[M08-HX] tetragonal SnTiO4 in #119, +4.5% isotropic strain within the (001) plane: calculated electronic band gap = 7.08 eV
[TASK] Rb2SnTeO6 in R3 (remark: doubtful): reciprocal of the direction-averaged inverse hole effective mass = 7.004 mₑ
[MACE-MPA-0 (machine-learned potential)] tetragonal Al6MoZr in #123: formation enthalpy = -0.39 eV atom⁻¹
[LDA (VWN)] CaAg2Te2 in P-3m1: reciprocal of the direction-averaged inverse hole effective mass = 0.195 mₑ
[PET-OMat-S (machine-learned potential)] orthorhombic In3PAsSb in #21: θ_D from the mean sound velocity = 230.5 K
[LDA] α-Ti in P63/mmc: average DOS within approximately ±0.4 eV of the Fermi level = 1.294 states/eV per atom
[DD-RSH-CAM] orthorhombic AuC2N3 in #63, +2.4% isotropic strain within the (001) plane (remark: doubtful: the step to a band edge, which was taken from another method's bands, may not hold here): calculated lowest direct bandgap = 5.017 eV
[LDA] trigonal Al3GaIn2Sb6 in #157 (remark: doubtful: it includes the strain energy of another functional's geometry): formation enthalpy = -0.11 eV atom⁻¹
[LDA] LuCoH6 in R-3m: electron effective mass = 0.64 mₑ
[HSE06] orthorhombic Al2CuIrAg2 in #22: lowest optical phonon frequency at Γ (imaginary shown as negative) = 45.39 1/cm
[HISS] Pt3O8 in R-3: average DOS within approximately ±0.4 eV of the Fermi level = 0.326 states/eV per atom
[LDA] orthorhombic AlAuS2 in #49 (remark: doubtful: it relaxed to a cell whose proportions differ from the given one's by over 8%; without LO-TO splitting): highest-frequency Γ mode without LO–TO splitting = 519 1/cm
[PBEsol] VAg in P4/nmm: average DOS within approximately ±0.2 eV of the Fermi level = 0.960 states/eV per atom
[GW (G0W0@HSE06)] chalcopyrite zinc tin arsenide, uniaxially strained by -2.4% along [001]: calculated lowest direct bandgap = 0.718 eV; vs experiment: unstrained ZnSnAs2 (I-42d): band gap 0.75 eV
[PBEsol] KNa2AuO2 in Pnnm: lattice constant a = 5.450 angstrom, unit-cell edge length b = 10.11 angstrom, lattice constant c = 3.899 angstrom, theoretical density = 4.854 g/cm³, average nearest-neighbor distance ⟨d_NN⟩ = 2.212 angstrom; vs experiment: a = 5.472, b = 10.256, c = 4 Å (diffraction, on the paper's own axes)
[MVS] K2Li2SeTe in P4mm (remark: doubtful): reciprocal of the direction-averaged inverse hole effective mass = 0.852 mₑ
[vdW-DF3-opt1] rhombohedral TlAsTe2 in #160: mean atomic volume = 30.3 A^3/atom
[GLLB-SC] monoclinic PbBaSr2S4 in #10: reciprocal of the direction-averaged inverse hole effective mass = 0.910 mₑ
[PBEsol] monoclinic ThLi2K2O4 in #12, -0.75% isotropic strain within the (001) plane: longest Li bond length in the first coordination shell = 2.095 angstrom, perpendicular strain ε_⊥ along the (001) normal = 0.377 %
[PBEsol] Li2TlAsO4 in I-42m: lowest optical phonon frequency at Γ (imaginary shown as negative) = 74.87 1/cm, ε_∞ (isotropic average) = 4.152, n_avg (long-wavelength limit, mean over directions) = 2.038, double refraction (n_e − n_o) = -0.018
[SG4] monoclinic CuPdO2 in #12, in the PdAgO2 lattice: average DOS within approximately ±0.2 eV of the Fermi level = 0.328 states/eV per atom
[r2SCAN] monoclinic Ga2Ag2S3Te in #5, +3% isotropic strain within the (001) plane: mean atomic volume = 24.1 A^3/atom
[r2SCAN] Pd4InGaAl4 in C2/m, -2% uniaxial strain along [001]: average DOS within approximately ±0.2 eV of the Fermi level = 0.237 states/eV per atom, energy difference ΔE with respect to the unstrained lattice = 3.178 meV atom⁻¹, applied uniaxial stress (σ > 0 for tension) = -3.118 GPa
[MACE-MPA-0 (machine-learned potential)] hexagonal AlTi4N2S in #187 (remark: without LO-TO splitting): highest-frequency Γ mode without LO–TO splitting = 471 1/cm